DFT results

Calculations on In3GaTe3Se (P1) with GGA-PBEsol yield a lattice constant a of 4.247 Å, a lattice constant b of 7.258 Å, a lattice constant c of 7.354 Å, a density of 6.793 g/cm³, a mean distance to the nearest neighbour of 2.912 Å and a mean distance from Se to its 6 nearest neighbours of 2.894 Å.

With r²SCAN, we obtain for Nb substituting for Ti in TiS2 (I41/amd) (1 in 8) a lattice constant a of 6.953 Å, a lattice constant c of 9.808 Å, a mean distance from the doped site to its 6 nearest neighbours of 2.458 Å and a change in volume per atom of 0.439 %.

Calculations on a Zr-for-Ba substitution (site 1 of 2) in rhombohedral Ba2PtCu (R3m) (site fraction 1/14) with r²SCAN yield a lattice constant a of 4.474 Å, a lattice constant c of 24.98 Å, a mean distance from the doped site to its 6 nearest neighbours of 2.788 Å and a change in volume per atom of -2.299 %.

With r²SCAN, we obtain for a Ga-for-Mg substitution in tetragonal MgZnS2 (P-4m2) (site fraction 1/8) a lattice constant a of 3.903 Å, a lattice constant c of 5.573 Å, a mean distance from the doped site to its 4 nearest neighbours of 2.490 Å and a change in volume per atom of 0.609 %.

With r²SCAN, we obtain for Ga3NPSb (Cm) a lattice constant a of 12.57 Å, a lattice constant b of 3.777 Å, a lattice constant c of 5.328 Å, a density of 5.437 g/cm³, a mean distance to the nearest neighbour of 2.157 Å and a β of the conventional cell of 114.8 °.

With HSE06, we obtain for N substituting for O (site 1 of 3) in SrAl2O4 (Ama2) (12.5% N) a lattice constant a of 8.550 Å, a lattice constant b of 8.929 Å, a lattice constant c of 5.211 Å, a mean distance from the doped site to its 2 nearest neighbours of 1.848 Å and a change in volume per atom of 2.724 %.

With GGA-PBEsol, we obtain for tetragonal RuCo2Al3 (P4/mmm) a lattice constant a of 2.883 Å, a lattice constant c of 8.633 Å, a density of 6.942 g/cm³, a mean distance to the nearest neighbour of 2.483 Å and a shortest distance between two atoms of 2.463 Å.

With r²SCAN, we obtain for a Cl-for-Se substitution (site 1 of 5) in trigonal Zn6Se5Te (P3m1) (x_Cl = 20%) a lattice constant a of 4.063 Å, a lattice constant c of 20.60 Å, a mean distance from the doped site to its 4 nearest neighbours of 2.658 Å and a change in volume per atom of 3.643 %.

With r²SCAN, we obtain for hexagonal Nb2CoAl3 (P63/mmc) a lattice constant a of 5.124 Å, a lattice constant c of 7.756 Å, a density of 6.134 g/cm³, a mean distance to the nearest neighbour of 2.557 Å and a shortest distance between two atoms of 2.438 Å.

With r²SCAN, we obtain for monoclinic Pb4SnS4Se (Cm) a lattice constant a of 14.03 Å, a lattice constant b of 4.226 Å and a lattice constant c of 10.43 Å.

With r²SCAN, we obtain for monoclinic Ti3Co2Pd2As4 (Pm) a lattice constant a of 6.263 Å, a lattice constant b of 3.777 Å and a lattice constant c of 7.180 Å.

Calculations on a Pd-for-Rh substitution in tetragonal ScRhGa5 (P4/mmm) (site fraction 1/4) with r²SCAN yield a lattice constant a of 4.218 Å, a lattice constant c of 6.633 Å, a mean distance from the doped site to its 8 nearest neighbours of 2.538 Å and a change in volume per atom of 0.429 %.

With r²SCAN, we obtain for Ni substituting for Ir in MoIr3 (P63/mmc) (1 in 18) a lattice constant a of 5.486 Å, a lattice constant c of 4.377 Å, a mean distance from the doped site to its 12 nearest neighbours of 2.706 Å and a change in volume per atom of -0.838 %.

With r²SCAN, we obtain for an Al-for-Ge substitution (site 3 of 3) in orthorhombic Sr2PtCu3Ge4 (C222) (site fraction 1/12) a lattice constant a of 6.070 Å, a lattice constant b of 6.129 Å, a lattice constant c of 10.15 Å, a mean distance from the doped site to its 5 nearest neighbours of 2.546 Å and a change in volume per atom of 0.441 %.

Calculations on tetragonal KCu4S3 (P4/mmm) with r²SCAN yield a lattice constant a of 3.853 Å and a lattice constant c of 9.314 Å. In the lab, KCu4S3 (P4/mmm) shows a = 3.899 Å.

Calculations on a Nb-for-Ta substitution in hexagonal TaNi3 (P63/mmc) (site fraction 1/6) with r²SCAN yield a lattice constant a of 5.090 Å, a lattice constant c of 4.274 Å, a mean distance from the doped site to its 12 nearest neighbours of 2.582 Å and a change in volume per atom of 0.072 %.

With r²SCAN, we obtain for a Be-for-Mg substitution in orthorhombic MgTe2 (Pnnm) (site fraction 1/16) a lattice constant a of 5.783 Å, a lattice constant b of 7.073 Å, a lattice constant c of 4.418 Å, a mean distance from the doped site to its 6 nearest neighbours of 2.764 Å and a change in volume per atom of -1.380 %.

Calculations on Mg substituting for W in WO3 (Pbcn) (1 in 8) with r²SCAN yield a lattice constant a of 7.893 Å, a lattice constant b of 7.424 Å, a lattice constant c of 7.496 Å, a mean distance from the doped site to its 6 nearest neighbours of 2.001 Å and a change in volume per atom of 0.801 %.

Calculations on a Sn-for-Ge substitution in rhombohedral GeSi6 (R-3m) (site fraction 1/8) with r²SCAN yield a lattice constant a of 3.884 Å, a lattice constant c of 66.48 Å, a mean distance from the doped site to its 4 nearest neighbours of 2.514 Å and a change in volume per atom of 0.907 %.

With r²SCAN, we obtain for a Zn-for-Cu substitution (11-fold site) in rhombohedral MgYSc2Cu4 (R-3m) (site fraction 1/16) a lattice constant a of 4.565 Å, a lattice constant c of 23.57 Å, a mean distance from the doped site to its 11 nearest neighbours of 3.012 Å and a change in volume per atom of 0.626 %.

With r²SCAN, we obtain for orthorhombic SnSi3C (Imm2) a lattice constant a of 3.699 Å, a lattice constant b of 3.752 Å and a lattice constant c of 26.47 Å.

With r²SCAN, we obtain for Ca3Mg2Cu2As4 (P-3m1) a lattice constant a of 4.235 Å and a lattice constant c of 15.07 Å.

Calculations on tetragonal RbNaSe (P4/nmm) with r²SCAN yield a lattice constant a of 4.873 Å and a lattice constant c of 7.833 Å.

Calculations on orthorhombic In3GaSe4 (Pmm2) with r²SCAN+D3(BJ) yield a lattice constant a of 3.951 Å, a lattice constant b of 16.82 Å and a lattice constant c of 6.866 Å.

With r²SCAN+D3(BJ), we obtain for a Sb-for-Se substitution (site 6 of 7) in monoclinic Sn3GeSSe7 (Cm) (site fraction 1/21) a lattice constant a of 13.66 Å, a lattice constant b of 3.781 Å, a lattice constant c of 13.22 Å, a mean distance from the doped site to its 3 nearest neighbours of 2.831 Å and a change in volume per atom of 0.354 %.

Calculations on Cu substituting for Pd (next to 2 Fe, 4 Pd and 6 Pt) in Fe2Pt5Pd5 (C2/m) (1 in 15) with GGA-PBEsol yield a lattice constant a of 11.54 Å, a lattice constant b of 3.836 Å, a lattice constant c of 8.629 Å, a mean distance from the doped site to its 12 nearest neighbours of 2.706 Å and a change in volume per atom of -0.529 %.

Calculations on BaPd2Au (R-3m) with r²SCAN yield a lattice constant a of 4.668 Å, a lattice constant c of 15.71 Å, a density of 9.194 g/cm³, a mean distance to the nearest neighbour of 2.781 Å and a shortest distance between two atoms of 2.718 Å.

With r²SCAN, we obtain for a Ta-for-Nb substitution (8-fold site) in tetragonal Ti2Nb5Mo (I4/mmm) (x_Ta = 4%) a lattice constant a of 4.604 Å, a lattice constant c of 13.17 Å, a mean distance from the doped site to its 8 nearest neighbours of 2.805 Å and a change in volume per atom of 0.084 %.

Calculations on monoclinic BaNb2O6 (C2/m) with r²SCAN yield a lattice constant a of 9.912 Å, a lattice constant b of 3.909 Å and a lattice constant c of 7.852 Å.

Calculations on a Ge-for-In substitution in tetragonal InGaAl2N4 (P-42c) (site fraction 1/4) with r²SCAN yield a lattice constant a of 4.546 Å, a lattice constant c of 9.028 Å, a mean distance from the doped site to its 4 nearest neighbours of 1.937 Å and a change in volume per atom of -1.069 %.

With HSE06, we obtain for Cd2Zn6S5Se3 (P3m1) a lattice constant a of 3.974 Å and a lattice constant c of 26.26 Å.

Calculations on orthorhombic Sc4BiSe3 (Pmmm) with r²SCAN yield a lattice constant a of 3.945 Å, a lattice constant b of 5.636 Å and a lattice constant c of 7.952 Å.